Simulation summary

Ruddlesden–Popper Sr3Ti2O7 (space group I4/mmm) was studied in DFT-r2SCAN, where its computed minimum vertical gap between the valence and conduction bands equals 2.62 eV.
Within vdW-DF3-opt2, Li3N (space group P6/mmm) is found to have a volume of 11 Å³/atom. Experimentally, Li3N (P6/mmm) has a volume of 11.36 Å³/atom (diffraction).
P2Se5 (space group P2_1/c) was studied in LAK, where its unit cell dimension a equals 7.110 Å, its unit-cell edge length b equals 21.283 Å, its length of lattice vector c equals 6.111 Å and its angle between the a and c axes equals 114.42 °.
Cs2CuCl4 (space group Pnma) was studied in PBE0, where its ΔHf equals -1.6 eV per atom.
spinel HgCr2S4 was studied in HSEsol, where its volume equals 19 Å³/atom.
LiCrGe2O6 (space group P2_1/c) was studied in optB86b-vdW (remark: in its own antiferromagnetic order), where its magnetic moment equals 0.0 μ_B/atom.
Within vdW-DF-cx, c-BAs is found to have a volume of 14 Å³/atom. Measurements on BAs (F-43m) find a volume of 13.63 Å³/atom (diffraction).
BaCuB2O5 (space group C2) (structure optimized with r2SCAN+U) was studied in DFT-HSE06 (remark: on the structure from r²SCAN+U), where its electronic dielectric constant equals 2.93.
rocksalt CaTe was studied in HSE06+D3, where its unit cell dimension a equals 6.248 Å. Experimentally, it has a = 6.356 Å (NaCl type, 298 K).
fcc Ag was studied in AM05, where its bulk modulus K equals 116 GPa. Measurements on it find a bulk modulus of 104 GPa (fcc).
Within DFT-PBE, CsCl-type FeAl is found to have an elastic constant C33 of 252 GPa, an elastic constant C44 of 140 GPa and an elastic constant C66 of 140 GPa.
Within OFR2, fluorite CdF2 (space group Fm-3m) is found to have a zone-center transverse-optic mode frequency ωTO of 222 cm-1. As measured, it has a zone-centre TO phonon of 209 cm⁻¹ (fluorite, 298 K).